rhombohedral ordered Ga0.5Al0.5O (R-3m, No. 166) (under uniaxial strain of -2.4% in the [1-100] direction) was studied in AM05, where its average volume per atom equals 10 A^3/atom. Be2HgZnS4 (P3m1) was studied in PET-OMat-S+D3(BJ) (machine-learned potential), where its average volume per atom equals 18 A^3/atom. tetragonal Pb1 Sr4 Te5 (I4/m, No. 87) was studied in PBEsol, where its average volume per atom equals 36 A^3/atom. TaNi6Al (P4/mmm) was studied in MACE-MPA-0 (machine-learned potential), where its average volume per atom equals 12 A^3/atom. tetragonal Au1 Hf2 Mn1 (P4/mmm, No. 123) was studied in HSE06, where its average volume per atom equals 18 A^3/atom. Within BEEF-vdW, cubic ordered Sn0.5Ge2.5N4 (F-43m, No. 216) is found to have an average volume per atom of 11 A^3/atom. trigonal Hf1 P3 Y2 (P-3m1, No. 164) was studied in AM05, where its average volume per atom equals 20 A^3/atom. hexagonal Ge1 Hf1 Ni1 (P6_3mc, No. 186) was studied in PBEsol, where its average volume per atom equals 15 A^3/atom. Within r2SCAN, tetragonal N4 Ti4 Zr1 (I4/m, No. 87) (biaxially strained by -3% in the (001) plane) is found to have an average volume per atom of 11 A^3/atom. L12 TiAl3 (Pm-3m, No. 221) (under uniaxial strain of +1% in the [110] direction) was studied in revTPSS, where its average volume per atom equals 15 A^3/atom. Within vdW-DF-C09, hexagonal Ba1 Si2 (P6/mmm, No. 191) is found to have an average volume per atom of 25 A^3/atom. Measurements on Ba1 Si2 (P6/mmm) find a volume of 26.87 Å³/atom (diffraction). monoclinic Cr2 Li3 Mo1 O6 (C2/m, No. 12) was studied in r2SCAN (remark: doubtful), where its average volume per atom equals 9 A^3/atom. rhombohedral Ge1 Mg1 N2 (R-3m, No. 166) was studied in PBEsol, where its average volume per atom equals 9 A^3/atom. Within PET-OMat-S (machine-learned potential), hexagonal Co2 Ni3 Ti3 (P-62m, No. 189) is found to have an average volume per atom of 13 A^3/atom. cubic Ge1 Ta1 (P2_13, No. 198) was studied in AM05, where its average volume per atom equals 16 A^3/atom. Within vdW-DF3-opt2, Sr2MgZnN (P4/mmm) is found to have an average volume per atom of 24 A^3/atom.